Calculated properties

formula  symmetry  system  method  remark  result  observed
4H-SnS2  P63mc  -  PBE+D3(BJ)  -  a-axis length 3.668 Å; lattice constant c 11.63 Å  a = 3.645 Å (4H)
GeSSe  -  neutral germanium vacancy in a sheet, biaxial strain ε_∥ = -1%, cell size 36 atoms  HSE06  -  computed widest DOS gap near the Fermi level E_F 0.514 eV; highest spin magnetic moment among all atomic sites 0.071 μB  -
Al2O3(11-20) slab  R-3  4.8 Å thick film  RPBE  -  computed bandgap 3.63 eV  bulk Al2O3 (phase not stated): band gap = 8.7 eV (approximate value)
NaAsF6  R-3  lithium dopant on a sodium site, sublattice concentration 1/4  HSE06@PBE  -  computed widest DOS gap near the Fermi level E_F 7.496 eV; computed occupied-unoccupied gap 7.496 eV  -
β-InSe  P63/mmc  two-dimensional (2D) nanosheet, 3 ML  PET-MAD-S 1.6+D3(BJ) (machine-learned potential)  -  energy of cleavage 0.31 J m-2  -
Pd3PtGeSi3  Pm  -  PBE  -  atomic volume 15.5 Å^3/atom  -
Co2FeAl  P4/mmm  -  MACE-MPA-0 (machine-learned potential)  -  G_H 108.0 GPa; aggregate Young's modulus Y (VRH) 271.1 GPa; C11 294.4 GPa; C12 136.3 GPa; C13 135.4 GPa; C33 260.0 GPa  -
cubic TaC(001) slab  -  8.9 Å thick film  PBEsol  -  near-Fermi-level density of states (DOS, window half-width ≈ 0.2 eV) 0.309 states/eV per atom  -
ZrTiC2  R-3m  Hf substituting for Zr, 1 in 7  PBE  -  near-Fermi-level density of states (DOS, window half-width ≈ 0.4 eV) 0.167 states/eV per atom  -
Cs2ZrPAs(010) slab  Immm  10.7 Å thick film  SevenNet-l3i5 (machine-learned potential)  -  surface energy 0.33 J m-2  -
AgNbO3  R-3  -  PBE  -  atomic volume 13.9 Å^3/atom  AgNbO3 (Pbcm): volume = 12.15 Å³/atom (292 K, diffraction)
YHfCoNi(010) slab  Pmc21  5.1 Å thick film  PBE  -  surface energy 1.42 J m-2  -
α-quartz GeO2  P3221  -  r2SCANh  -  computed widest DOS gap near the Fermi level E_F 4.813 eV; computed occupied-unoccupied gap 4.813 eV  band gap = 6.6 eV (hexagonal, quartz type)
SrB6  Pm-3m  (110) surface, 8.9 Å film  PBEsol  -  WF 4.92 eV  SrB6 (Pm-3m): work function = 2.67 eV (thermionic emitter)
WMoGe2Si2  Amm2  (010) surface, 9.3 Å film  revPBE  -  near-Fermi-level density of states (DOS, window half-width ≈ 0.2 eV) 0.502 states/eV per atom  -
ordered Ge0.5Si0.5O2(001) slab  P21/c  9.4 Å thick film  PBE  -  surface energy 1.44 J m-2  -
TiTaMo2  Imm2  (010) surface, 8.9 Å film  EAM (force field)  -  surface energy 1.95 J m-2  -
ZrRuP(010) slab  Pnma  3.9 Å thick film  PET-MAD-S 1.6 (machine-learned potential)  -  surface energy 2.28 J m-2  -
NbMo2  P-3m1  neutral niobium-on-molybdenum antisite, supercell of 27 atoms  PBEsol  -  near-Fermi-level density of states (DOS, window half-width ≈ 0.4 eV) 0.570 states/eV per atom  -
Ti2InC(11-20) slab  P63/mmc  6.2 Å thick film  PET-OMAD-S (machine-learned potential)  -  surface energy 2.33 J m-2  -
4Hc-TaSe2  P63mc  two-dimensional (2D) nanosheet, 4 ML  PBE+D3(BJ)  -  near-Fermi-level density of states (DOS, window half-width ≈ 0.2 eV) 0.773 states/eV per atom  -
ordered ZnS0.75Se0.25(11-20) slab  P3m1  9.6 Å thick film  PBEsol  -  mean nearest-neighbour distance 2.293 Å; slab thickness d between the centres of the outermost atoms 8.386 Å; closest atom–atom distance 2.232 Å  -
Ni2SiO4  Fd-3m  Bi substituting for Ni, 1 in 8  WC  -  cell spin magnetic moment 13 μB; highest spin magnetic moment among all atomic sites 1.559 μB  -
ordered W0.6Mo0.4  C2/m  -  PBE  -  atomic volume 16.0 Å^3/atom  -
Ti3AlC  Pm-3m  -  PBEsol  -  a-axis length 4.143 Å  a = 4.16 Å (perovskite)
ordered Sn0.25Ge0.75  P-4m2  -  GFN1-xTB (tight binding)  -  mixing enthalpy (reference states: Ge and Sn, both in space group Fd-3m) -144.6 meV/atom  -
HfTi3O8  Immm  -  PBE+U+D3(BJ)  doubtful: the cell and its end members may not have kept one structure  ΔE_mix vs. P42/mnm TiO2 and P42/mnm HfO2 17.47 meV/atom  -
Ba2CaMoO6  I4/m  neutral molybdenum vacancy, supercell of 40 atoms  r2SCAN  -  cell spin magnetic moment 6 μB; highest spin magnetic moment among all atomic sites 0.827 μB  -
ordered Sn0.5Si0.5O2(010) slab  Cmmm  9.8 Å thick film  HSE06@PBE  -  computed bandgap 2.89 eV  -
hexagonal Lu2O3(0001) slab  -  11.4 Å thick film  HSEsol  -  VBM depth below vacuum 7.73 eV  -
WSeTe  P63mc  two-dimensional (2D) nanosheet, 2 ML  HSE03  doubtful: the step to a band edge, which was taken from another method's bands, may not hold here  electron affinity 3.19 eV  -
CuPt-ordered In0.5Al0.5P  R3m  -  PET-MAD-S 1.6 (machine-learned potential)  -  highest Γ-point phonon frequency of the simulation cell 413.4 1/cm  -